At the DFT (PBEsol) level, barium lead hafnium oxide (Ba2PbHfO6) (space group Fm-3m) (keeping the Ba2PbTiO6 lattice) shows a frequency of the lowest Γ-point optical mode (negative values denote imaginary frequencies) of -116.9 cm-1.
According to r2SCAN meta-GGA, ordered Ge0.4Si0.6 (space group Imm2) (-0.5% uniaxial deformation along [001]) has an atomic volume of 21.0 Å3/atom.
At the WC level, ordered Cd0.75Hg0.25O (space group Pm-3m) shows a density of electronic states g(E) within roughly 0.4 eV on either side of the Fermi level of 0.096 states/eV per atom.
At the non-SCC DFTB+LJ (tight binding) level, h-boron nitride (under biaxial strain of +2% in the (0001) plane) shows an electron effective mass m* of 0.62 m0.
According to SevenNet-l3i5 (machine-learned potential), GeSc2Se2Te2 (space group I-4m2) (under biaxial strain of -1.6% in the (001) plane) has an E(ε) − E(0) of 5.652 meV atom⁻¹ and a mean in-plane stress σ∥ (positive = tensile) of -2.233 GPa.
According to DFT (PBE), RuSe2 (space group Pnnm) has a Debye temperature ΘD from the average sound velocity of 406.0 K.
At the DFT (PBE) level, magnesium tin arsenide (Mg2Sn2As3) (space group R3m) shows an a-axis length of 4.056 Å, a unit cell dimension c of 35.36 Å, a crystal density of 5.051 g/cm3, an average nearest-neighbour interatomic distance of 2.746 Å, a shortest center-to-vertex distance in the Mg coordination polyhedron of 2.646 Å and a distance from Mg to its farthest first-shell neighbor of 2.943 Å.
At the TPSS level, barium osmium aluminum oxide (Ba2OsAlO6) (space group Fm-3m) (remark: not the ground state) shows a maximum local spin moment of 1.909 Bohr magnetons.
According to DFT (PBEsol), indium tantalum oxide (InTaO2) (space group R-3m) has a computed energy gap of 0.00 eV.
At the r2SCAN meta-GGA level, ordered Cd0.5Zn0.5O (space group P4mm) (keeping the SnZnO2 lattice) shows a density of electronic states g(E) within roughly 0.2 eV on either side of the Fermi level of 0.177 states/eV per atom and a mean Fermi velocity ⟨vF⟩ of 4.883 10⁵ m/s.
At the PBE+D3(BJ) level, 1T-PtSe2 (space group P-3m1) (-3% biaxial strain in the (0001) plane) shows an atomic volume of 19.5 Å3/atom. As measured, unstrained PtSe2 (P-3m1) has a volume of 20.18 Å³/atom (diffraction).
According to DFT-LDA, tin platinum sulfide (SnPtS4) (space group C2/m) (under biaxial strain of +2% in the (100) plane) has an atomic volume of 19.7 Å3/atom.
At the rVV10 level, bismuth sulfide (Bi8S9) (space group R-3m) shows a formation enthalpy of -0.43 eV/atom.
At the MACE-MPA-0 (machine-learned potential) level, Sn3GeO8 (space group C2/m) shows a formation enthalpy of -1.79 eV/atom.
According to DFT (PBE), lithium tetrafluoroaluminate (LiAlF4) (space group R-3m) (at p = 2.5 GPa) has an atomic volume of 9.6 Å3/atom.
At the PBE+D3(BJ) level, InGaS2 (space group P-6m2) (+4.5% biaxial strain in the (0001) plane) (remark: doubtful) shows a frequency of the lowest Γ-point optical mode (negative values denote imaginary frequencies) of 29.54 cm-1.
According to MACE-MPA-0 (machine-learned potential), molybdenum cobalt phosphide (MoCoP2) (space group P-3m1) has a Hill shear modulus of 101.2 GPa, a Hill-averaged Young's modulus of 264.7 GPa, a stiffness matrix element C11 of 312.6 GPa, a stiffness matrix element C12 of 192.2 GPa, a stiffness matrix element C13 of 157.3 GPa and a stiffness matrix element C33 of 432.5 GPa.
According to DFT-LDA, indium monotelluride (InTe) (space group P6_3/mmc) has a bulk elastic modulus of 24 GPa. As measured, InTe (I4/mcm) has a bulk modulus of 28.7 GPa (high-pressure diffraction).
At the DFT (PBEsol) level, copper indium aluminum telluride (Cu2InAlTe4) (space group I-4) (uniaxial [110] strain of +2.4%, laterally clamped) shows a directional harmonic mean hole mass ⟨1/mh*⟩⁻¹ of 0.133 m0, an E(ε) − E(0) of 4.205 meV atom⁻¹ and a σ (uniaxial, tension positive) of 2.073 GPa.
At the PET-OMat-S (machine-learned potential) level, hafnium tungsten niobium silicide (HfWNb2Si4) (space group Pm) shows a bulk elastic modulus of 183 GPa.
According to DFT-LDA, strontium oxide (SrO) (space group P6_3/mmc) (input structure in space group P63/mmc) has an atomic volume of 19.4 Å3/atom. In experiments on SrO (Fm-3m), the volume is 17.19 Å³/atom (298 K, diffraction).
At the PBE+D3(BJ) level, Bi2SbTe3 (space group P3m1) (under biaxial strain of +2% in the (0001) plane) shows a computed energy gap of 0.00 eV.
At the rVV10 level, Sc2Ge2S5 (space group P-3m1) shows a computed energy gap of 0.99 eV.
At the GW (G0W0 from PBE) level, AsAlO3 (space group R3m) (at p = 1.5 GPa) shows a computed energy gap of 5.46 eV.
According to DFT (PBEsol), defect chalcopyrite ZnGa2S4 (space group I-4) (-2% biaxial strain in the (001) plane) has a directional harmonic mean hole mass ⟨1/mh*⟩⁻¹ of 0.397 m0, an E(ε) − E(0) of 4.058 meV atom⁻¹ and a mean in-plane stress σ∥ (positive = tensile) of -1.510 GPa.
At the DFT (PBEsol) level, the Cr-Fe-Ni-Zn compound CrFeNiZn (space group P4mm) shows an a-axis length of 2.886 Å, a unit cell dimension c of 5.841 Å, a crystal density of 7.915 g/cm3 and an average nearest-neighbour interatomic distance of 2.476 Å.
According to Tersoff (force field), wurtzite gallium nitride (space group P6_3mc) (under biaxial strain of -0.75% in the (0001) plane) has an atomic volume of 11.3 Å3/atom. Measurements on unstrained GaN (P63mc) find a volume of 11.52 Å³/atom (diffraction).
According to DFT (PBEsol), LiReSbBi (space group I4/mmm) has a formation enthalpy of 0.28 eV/atom.
According to r2SCAN meta-GGA, the Ni-Cu compound NiCu (space group Pm-3m) (remark: doubtful: it includes the strain energy of another functional's geometry) has a formation enthalpy of 0.13 eV/atom.
At the DFT (PBEsol) level, yttrium gallium nitride (YGaN2) (space group R-3m) (remark: without LO-TO splitting) shows a highest optical phonon frequency at Γ of 585 cm-1.
At the DFT (PBEsol) level, Mg3In2GeO8 (space group Cm) shows an atomic volume of 11.7 Å3/atom.
According to DFT (PBEsol), Al4PAs3 (space group P-43m) (+1% uniaxial strain along [001]) (remark: doubtful) has a static εr of 11.3.